DFT results

At the DFT (PBEsol) level, tetragonal perovskite KNbO3 (remark: doubtful) shows an electron effective mass m* of 0.39 m_0.

At the DFT (PBEsol) level, LaTeF in P63mc, no. 186 (remark: doubtful) shows an electron effective mass m* of 1.34 m_0.

According to DFT (PBE), Al2SbAs in P-4m2 (4 + 4 superlattice) has an electron effective mass m* of 0.43 m_0.

According to DFT (PBEsol), ScInB2N4 in P3m1, no. 156 (2 + 2 superlattice) has an electron effective mass m* of 0.52 m_0.

At the r2SCAN meta-GGA level, InGa2AlP4 in Pm, no. 6 shows an electron effective mass m* of 0.19 m_0.

According to TPSS, SnGeTeSe in Cm (2 + 2 superlattice) (remark: doubtful: the gap is so narrow that the bands may be inverted) has an electron effective mass m* of 0.14 m_0.

At the DFT (PBEsol) level, Bi2ScAlO6 in R3, no. 146 (1 + 1 superlattice) shows an electron effective mass m* of 0.56 m_0.

According to GLLB-SC, 4H-ZnSe has an electron effective mass m* of 0.12 m_0. In the lab, ZnSe (F-43m) shows an electron mass of 0.13 m_e.

According to DFT (PBE), MgZnCd2Se4 in Pc, no. 7 (2 + 2 superlattice) has an electron effective mass m* of 0.10 m_0.

At the mBJ level, ZnHgHf2O6 in R32, no. 155 (1 + 1 superlattice) shows an electron effective mass m* of 0.53 m_0.

At the LAK level, MoWO6 in Fm-3m (1 + 1 superlattice) (remark: doubtful) shows an electron effective mass m* of 0.26 m_0.

At the GLLB-SC level, AsSI in Pnma, no. 62 shows an electron effective mass m* of 0.29 m_0.